Formula & Space group & Case & Method & Atomic volume [A^3/atom] & experiment \\
\hline
InBP2 & P3m1 & - & revPBE & 18.9 & - \\
Ta$_2$NbN$_3$ & #26 & - & DFT-PBE & 11.6 & - \\
WMoO6 & P4cc & - & DFT-PBEsol & 13.5 & - \\
PbSiP2 & R3m & at 4 GPa & PET-OMAD-S+D3(BJ) (machine-learned potential) & 22.0 & - \\
Co$_3$NiCu & #160 & +0.8% strain applied along the [0001] axis & EAM (force field) & 11.3 & - \\
hexagonal W3ReSe8 & P-6m2 & - & PBE+D3(BJ) & 19.7 & - \\
ordered InP$_{0.5}$As$_{0.25}$Sb$_{0.25}$ & #160 & - & PBEsol+D3(BJ) & 27.9 & - \\
KAu$_3$S$_2$ & #12 & - & DFT-PBE & 28.3 & - \\
AuGaSe$_2$ & #156 & - & PBE+D3(BJ) & 23.2 & - \\
MgCdZn$_4$O$_6$ & #8 & - & DFT-PBE & 13.1 & - \\
tetragonal InTe & I4/mcm & at 8 GPa & SevenNet-l3i5 (machine-learned potential) & 26.5 & InTe (Fm-3m) at ambient pressure: volume 29.22 Å³/atom (diffraction) \\
GaInO$_3$ & #8 & - & DFT-PBEsol & 12.0 & GaInO3 (P63/mmc): volume 11.42 Å³/atom (diffraction) \\